Computed values

1. cubic SrTiO3 (space group Pm-3m), at 7.5 GPa: PBE average volume per atom 12 Å³/atom [lab value: SrTiO3 (Pm-3m) at ambient pressure: volume 11.91 Å³/atom (diffraction)]
2. β-Si₃N₄, ε_[0001] = +0.8%, uniaxial: PBE average volume per atom 11 Å³/atom [lab value: unstrained Si3N4 (P63/m): volume 10.40 Å³/atom (295 K, diffraction)]
3. ScLuAl₂O₆ (space group Pmma), under an applied pressure of 6 GPa: PET-OMAD-S (machine-learned potential) average volume per atom 9 Å³/atom
4. CoNiGeSi (space group P2₁/m), biaxially strained by +1% in the (010) plane: MACE-MPA-0 (machine-learned potential) average volume per atom 13 Å³/atom
5. Hf₃Ta₂WN₆ (space group P6̄), ε_[11̄00] = +3.6%, uniaxial: MACE-MPA-0 (machine-learned potential) average volume per atom 12 Å³/atom
6. Se (space group P3₁21): r2SCAN+D3(BJ) (remark: doubtful: it relaxed to a cell whose proportions differ from the given one's by over 8%) average volume per atom 27 Å³/atom [lab value: volume 27.26 Å³/atom (diffraction)]
7. fluorite TiO2 (space group Fm-3m): WC average volume per atom 9 Å³/atom [lab value: TiO2 (P42/mnm): volume 10.39 Å³/atom (300 K, diffraction)]
8. Li₃Bi (space group P6₃/mmc), ε_[0001] = -0.8%, uniaxial: PBE average volume per atom 21 Å³/atom